Benchmark for LaPtSi (I41md)

Debye temperature
- calculated, r2SCAN: 248 K
- expt.: 239 K (polycrystal, calorimetric, T³ term of the low-temperature heat capacity)
- expt.: 245 K (polycrystal, calorimetric, T^3 term of low-temperature heat capacity)
- expt.: 250 K (tetragonal, ordered derivative of alpha-ThSi2 type, ceramic, calorimetric, specific heat)

Lattice constant c
- calculated, PBE: 14.64 Å
- calculated, LDA: 14.38 Å
- calculated, r2SCAN: 14.57 Å
- expt.: 14.525 Å (polycrystal, powder XRD)
- expt.: 14.515 Å (powder XRD)
- expt.: 14.539 Å

Superconducting temperature
- calculated, isotropic Eliashberg theory in PBEsol: 5.6 K
- calculated, anisotropic Eliashberg theory in PBEsol: 6.2 K
- expt.: 3.48 K (tI12)